DFT results

| Crystal | Space group | System | Functional | Remark | Result | experimental value |
|---|---|---|---|---|---|---|
| RuNi | P4/mmm | - | PBE | - | unit-cell parameter a 2.595 Å; lattice parameter c 3.676 Å; ρ 10.71 g/cc; mean nearest-neighbour (NN) spacing 2.595 Å; min. internuclear distance 2.595 Å | - |
| InGa2As3 | R3 | Zn substituting for In (site 2 of 2), 1 in 4 | PBEsol | - | unit-cell parameter a 7.010 Å; lattice parameter c 20.20 Å; ⟨d_NN⟩ (dopant site, 4-fold coordination) 2.427 Å; change in cell volume per atom -2.357 % | - |
| ZnBaOS | Cmcm | In_Zn center, In doping level: 12.5% | r2SCAN | - | unit-cell parameter a 4.055 Å; b lattice parameter 12.85 Å; lattice parameter c 6.132 Å; ⟨d_NN⟩ (dopant site, 2-fold coordination) 2.136 Å; change in cell volume per atom 2.247 % | - |
| NbO2 | C2/m | - | PBE | - | unit-cell parameter a 13.27 Å; b lattice parameter 3.890 Å; lattice parameter c 6.868 Å; ρ 5.023 g/cc; mean nearest-neighbour (NN) spacing 1.939 Å; lattice angle β of the conventional cell 111.3 deg | NbO2 (I41/a): density 5.9 g/cm³ (X-ray) |
| wurtzite ZnSe | P63mc | - | PBE | - | unit-cell parameter a 4.043 Å; lattice parameter c 6.640 Å | a = 3.98, c = 6.53 Å (wurtzite) |
| TiSiC2 | P3m1 | P_C center (site 8 of 8), 1-in-24 replacement | PBE | - | unit-cell parameter a 3.220 Å; lattice parameter c 21.41 Å; ⟨d_NN⟩ (dopant site, 4-fold coordination) 2.397 Å; change in cell volume per atom 1.519 % | - |
| Li2TaNbO6 | R3 | W substituting for Ta, 1 in 4 | PBE | - | unit-cell parameter a 5.190 Å; lattice parameter c 13.91 Å; ⟨d_NN⟩ (dopant site, 6-fold coordination) 1.958 Å; change in cell volume per atom -0.328 % | - |
| MoTaS4 | P-6m2 | substitutional vanadium impurity at the Ta site, 1-in-4 replacement | PBE+D3(BJ) | - | unit-cell parameter a 3.208 Å; lattice parameter c 11.96 Å; ⟨d_NN⟩ (dopant site, 6-fold coordination) 2.382 Å; change in cell volume per atom -1.512 % | - |
| SnSiGe2 | R3m | Ga_Si center, 1-in-7 replacement | PBE | - | unit-cell parameter a 4.162 Å; lattice parameter c 20.67 Å; ⟨d_NN⟩ (dopant site, 4-fold coordination) 2.519 Å; change in cell volume per atom -0.010 % | - |
| SnSi3Ge4 | P-43m | - | LDA | - | unit-cell parameter a 5.640 Å | - |
| GaInN2 | Pmc21 | - | PBEsol | - | unit-cell parameter a 3.336 Å; b lattice parameter 5.836 Å; lattice parameter c 5.443 Å; ρ 6.662 g/cc; mean nearest-neighbour (NN) spacing 1.997 Å; min. internuclear distance 1.942 Å | - |
| YRbS2 | R-3m | - | PBE | - | unit-cell parameter a 4.076 Å; lattice parameter c 23.02 Å | a = 4.044, c = 22.827 Å (302 K, diffraction) |
| ilmenite-type NiMnO3 | - | Mg_Mn center, Mg doping level: 12.5% | PBE | not the ground state | unit-cell parameter a 4.966 Å; lattice parameter c 13.55 Å; ⟨d_NN⟩ (dopant site, 6-fold coordination) 2.066 Å; change in cell volume per atom -0.510 % | - |
| NbTa2Ge6 | C222 | - | PBE | - | unit-cell parameter a 5.001 Å; b lattice parameter 8.666 Å; lattice parameter c 6.810 Å | - |
| In4TeSeS2 | Pm | - | r2SCAN+D3(BJ) | - | unit-cell parameter a 6.934 Å; b lattice parameter 4.020 Å; lattice parameter c 8.837 Å; ρ 5.067 g/cc; mean nearest-neighbour (NN) spacing 2.584 Å; lattice angle β of the conventional cell 103.8 deg | - |
| Al2InSb3 | Imm2 | - | r2SCAN | - | unit-cell parameter a 4.462 Å; b lattice parameter 13.36 Å; lattice parameter c 6.295 Å; ρ 4.726 g/cc; mean nearest-neighbour (NN) spacing 2.697 Å; min. internuclear distance 2.672 Å | - |